K2ZrGe2O7 (C2/c): calculated and measured properties

### Volume
| source | value | notes |
|---|---|---|
| r²SCAN+rVV10 | 14.22 Å³/atom | calculated |
| r²SCAN | 14.48 Å³/atom | calculated |
| HSE | 14.66 Å³/atom | calculated |
| LDA | 13.77 Å³/atom | calculated |
| expt. | 14.42 Å³/atom | diffraction |